First-principles data

| Crystal | Space group | experimental value | Functional | Bulk modulus B0 [GPa] |
|---|---|---|---|---|
| MnCuGa | P63/mmc, #194 | - | r²SCAN+rVV10 | 119 |
| Zr3InH2 | Ama2, #40 | - | r2SCAN | 102 |
| Sr6Nb2O11 | P1 | - | r2SCAN | 99 |
| Ti3Os2Zn | P4/mmm | - | r2SCAN | 203 |
| pyrochlore Ca2Sb2O7 | - | Ca2Sb2O7 (Imma): bulk modulus 154.6 GPa (295 K, high-pressure X-ray diffraction to 9.23 GPa) | r²SCAN+rVV10 | 167 |
| CaV2O6 | Pbcn | CaV2O6 (C2/m): bulk modulus 49.1 GPa (powder, high-pressure synchrotron X-ray diffraction) | r2SCAN | 111 |
| BaPd3Sn2 | P6mm, #183 | - | r2SCAN | 85 |
| Co7Ge3 | C2/m, #12 | - | r2SCAN | 191 |